Simulation summary

* NaCl-type gallium(III) nitride, (111) plane strained biaxially by -1%: TM computed band-gap energy 0.8 eV [measured: unstrained GaN (phase not stated): band gap = 3.4 eV (direct, approximate)]
* KAuP2 (space group #8): TM harmonic average of the effective mass of holes over crystal directions 0.643 m_0
* CdSnAs2 (space group P-4m2): r2SCAN unit-cell parameter a 4.278 Å, c-axis lattice parameter 6.205 Å, calculated density 5.572 g/cc, mean distance to the closest neighbouring atom 2.640 Å [measured: CdSnAs2 (chalcopyrite, I-42d): density = 5.72 g/cm³]
* CsRb2PF6 (space group #146): r2SCAN (remark: without LO-TO splitting) highest Γ-point phonon frequency 681 1/cm
* Ti2V2Ir (space group #139): MACE-MPA-0 (machine-learned potential) K0 183 GPa
* Rb2SeBr4 (space group #139): BLYP elastic constant C33 13.42 GPa, elastic constant C44 2.73 GPa, Hill-averaged Poisson ratio 0.276, longitudinal wave velocity of the polycrystalline aggregate 1.973 km s⁻¹, polycrystalline transverse sound velocity 1.098 km s⁻¹, θD from elastic constants 102.9 K
* GeSn2S6 (space group #148): HSE06+D3(BJ) K0 45 GPa
* indium(III) phosphide (InP) (space group #36): r2SCAN+D3(BJ) volume per atom 25 Å3/atom [measured: InP (F-43m): volume = 25.27 Å³/atom (diffraction)]
* Zr3MoW2Si3 (space group #38): optB86b-vdW density of states within about 0.2 eV of the Fermi energy 1.019 states/eV per atom
* Cu2MgTiS2Se2 (space group #42): r2SCAN me* 0.79 m_0
* VIr2Ni2 (space group C2/m): PBEsol modulus of rigidity (Hill average) 129.4 GPa, VRH Young's modulus 338.8 GPa, Hill-averaged Poisson ratio 0.309, longitudinal wave velocity of the polycrystalline aggregate 5.608 km s⁻¹, polycrystalline transverse sound velocity 2.950 km s⁻¹, θD from elastic constants 425.0 K
* CaAl2PtPb (space group Fmm2): HISS volume per atom 22 Å3/atom
* ScAuAg2 (space group #139): PBEsol elastic constant C13 101.6 GPa, elastic constant C33 158.4 GPa, elastic constant C44 66.38 GPa, Drude plasma energy ħω_p averaged over directions 4.486 eV, ωp (basal plane) 5.050 eV, Drude plasma energy ħω_p along the c axis 3.060 eV
* IrSn2 (space group #225): r2SCAN+rVV10 volume per atom 21 Å3/atom [measured: volume = 21.22 Å³/atom (diffraction)]
* BiGa3Te6 (space group #160): r2SCAN+rVV10 (remark: without LO-TO splitting) highest Γ-point phonon frequency 182 1/cm
* La3BiAs2 (space group #71): HSE06 K0 62 GPa
* TiNbSe4 (space group P2/m), -1% biaxial strain in the (001) plane: r2SCAN+D3(BJ) unit-cell parameter a 6.023 Å, b 3.468 Å, c-axis lattice parameter 6.183 Å, calculated density 5.873 g/cc, mean distance to the closest neighbouring atom 2.552 Å, distance from titanium to the closest atom in its first coordination shell 2.542 Å
* KCaIrH6 (space group #216): LDA K0 45 GPa
* Ca4MgSe5 (space group R-3m): PET-OMAD-S (machine-learned potential) elastic constant C44 38.89 GPa, Hill-averaged Poisson ratio 0.239, longitudinal wave velocity of the polycrystalline aggregate 4.909 km s⁻¹, polycrystalline transverse sound velocity 2.874 km s⁻¹, θD from elastic constants 328.1 K
* elemental silicon-III: LDA volume per atom 18 Å3/atom [measured: volume = 18.26 Å³/atom (diffraction)]
* Ba2AlBiO6 (space group #225): PBEsol lowest ω_opt(Γ) (< 0 if imaginary) 80.26 1/cm
* Mg3CdTeS3 (space group R3m): vdW-DF3-opt2 harmonic average of the effective mass of holes over crystal directions 0.559 m_0, highest zone-center phonon frequency of the computed cell 318.9 1/cm, mixing enthalpy with respect to P-43m Mg3CdTe4 and P-43m Mg3CdS4 38.61 meV per atom
* D03 Ta3W: rSCAN density of states within about 0.2 eV of the Fermi energy 1.028 states/eV per atom, mean carrier speed at the Fermi energy 6.293 10⁵ m/s
* BaLaNi2P2 (space group #164): HSE06 density of states within about 0.2 eV of the Fermi energy 0.247 states/eV per atom